| Crystal | Symmetry | System | measured | Theory | Remark | Result |
|---|---|---|---|---|---|---|
| HfNi2Si2 | I4/mmm | Ge substituting for Ni, 1 in 10 | - | r2SCAN+rVV10 | - | ΔE_sub 2.42 eV |
| C3 Co1 N3 Sr3 | P63/m | - | - | HSE06 | - | directionally averaged hole effective mass (harmonic mean) 3.431 m₀ |
| Cl1 Cu1 I1 Na1 | P3m1 | substitutional Se impurity at the I site (Se_I), 1 in 9 | - | r2SCAN | - | calculated maximum gap around the Fermi energy 2.025 eV; calculated highest occupied to lowest unoccupied eigenvalue gap 0.000 eV |
| Al3 Ta1 Ti2 | Cmmm | neutral Ti vacancy (V_Ti), 36-atom cell | - | r2SCAN+D3(BJ) | - | density of states within about 0.4 eV of the Fermi energy 0.660 states/eV per atom |
| HfMoSn2Se8 | C2/m | sheet, 2 layers | - | rVV10 | not the ground state; doubtful: the cells may differ in a second way, such as a distortion that only some of them made, so their differences needn't come from the stated change | density of states within about 0.2 eV of the Fermi energy 0.401 states/eV per atom; spin polarisation of the electronic states near the Fermi level 13.66 %; largest on-site spin moment 0.440 Bohr magnetons |
| CsKNaP | P-3m1 | (10-10) surface, 13.5 Å film | - | r2SCAN | - | mean nearest-neighbour distance 3.054 Å; vertical distance between the film's topmost and bottommost nuclei 17.49 Å; shortest interatomic distance 2.718 Å |
| Mg2 S4 Se1 Zn3 | Cm | (010) facet, 3.9 Å film | - | HSE06 | - | calculated band gap 4.12 eV |
| Nb5S2 | I4/mmm | (110) surface, 7.1 Å film | - | SCAN+rVV10 | - | density of states within about 0.2 eV of the Fermi energy 0.971 states/eV per atom |
| RhHg2 | P4/mmm | Cd substituting for Hg, 1 in 16 | - | r2SCAN+SOC | - | density of states within about 0.4 eV of the Fermi energy 0.386 states/eV per atom |
| delafossite CuInO2 | R-3m | - | - | AM05 | - | bulk modulus B 126 GPa |
| P1 Rh1 Ti1 | P31m | neutral antisite Rh on the Ti sublattice (Rh_Ti), 27-atom cell, from the pure elements | - | r2SCAN | - | ΔEf 1.89 eV |
| Li3TaO4 | C2/m | neutral Ta vacancy, 48-atom cell | - | PBEsol | - | net μ_spin per cell 5 Bohr magnetons; largest on-site spin moment 0.925 Bohr magnetons |
| La1 O3 Sc1 | P21/m | - | - | HISS+SOC | doubtful | directionally averaged hole effective mass (harmonic mean) 2.611 m₀ |
| Pt4 W1 | I4/m | (110) facet, 4.4 Å film | - | MGGAC | - | work function 5.29 eV |
| Ge1 Si2 Ti2 V1 | Cmmm | (010) facet, 8.6 Å film | - | r2SCAN | - | density of states within about 0.2 eV of the Fermi energy 0.636 states/eV per atom |
| Ag3 Ga2 Zn3 | C2/m | - | - | r2SCAN | - | density of states within about 0.2 eV of the Fermi energy 0.263 states/eV per atom |
| As1 Hg1 P1 | - | slab cut parallel to the (11-20) plane, about 9 Å thick (on the ordered crystal's own axes) | - | HSE12s | - | calculated smallest direct gap 0.426 eV |
| Ga1 In4 P5 | I-4 | - | - | optPBE-vdW | doubtful: it includes the strain energy of another functional's geometry | ΔHf -0.25 eV per atom |
| Heusler ScPt2In | - | (110) facet, 9.2 Å film | - | r2SCAN+SOC | - | density of states within about 0.2 eV of the Fermi energy 0.395 states/eV per atom |
| Ba1 Ge1 O6 Os1 | P312 | - | - | r2SCAN | - | ΔHf -1.85 eV per atom |
| Co3Pt2Ni4 | - | (100) film, about 11 Å thick (on the ordered crystal's own axes), with Ru for the outermost Ni | - | r2SCAN | - | magnetization M 1.23 μB per atom |
| Cu2 Ga1 Zr1 | Fm-3m | (110) facet, 8.7 Å film | - | HSE06 | - | work function 4.47 eV |
| WMoS4 | Cmm2 | sheet, 1 layer | WMoS4 (alloy, P63/mmc): optical gap 1.87 eV (1 layer, reflectance contrast at room temperature) | PBEsol+DMFT | - | calculated band gap 1.64 eV |
| As1 S1 Sb1 Sc2 Te5 | - | two-dimensional crystal | - | LDA | doubtful | EA 4.93 eV |
| As1 Pt1 Sr1 | P-6m2 | (11-20) facet, 6.4 Å film | - | PBEsol | - | density of states within about 0.2 eV of the Fermi energy 0.887 states/eV per atom |
| Ca1 Tl3 | Pm-3m | neutral B interstitial defect (B_i), 32-atom cell, Ca-rich | - | SG4 | doubtful: it includes the strain energy of another functional's geometry | ΔEf 2.27 eV |
| Ag2 Ge1 S1 Te2 | Cmc21 | (100) facet, 6.5 Å film | - | HSE06 | - | calculated band gap 1.66 eV |
| Cu1 Ge2 Sr2 | C2/m | (010) facet, 8.7 Å film | - | PBEsol | - | calculated band gap 0.00 eV |
| ScAg3As2O8 | C2/m | - | - | HSE06 | doubtful: two programs disagree under PBEsol | mean interatomic distance between arsenic and its 4 nearest neighbouring atoms 1.694 Å |
| Ge2 Pt7 Zr1 | I4/mmm | - | - | MACE-MPA-0 (machine-learned potential) | - | min. optical phonon freq. at Γ (imag. as negative) 58.53 cm-1 |
| CaMg2S3 | P-3m1 | - | - | PET-MAD-S 1.6 (machine-learned potential) | - | bulk modulus B 73 GPa |
| TiO | Pm | N substituting for O (site 1 of 9), 1 in 18 | - | r2SCAN | - | ΔE_sub 1.84 eV |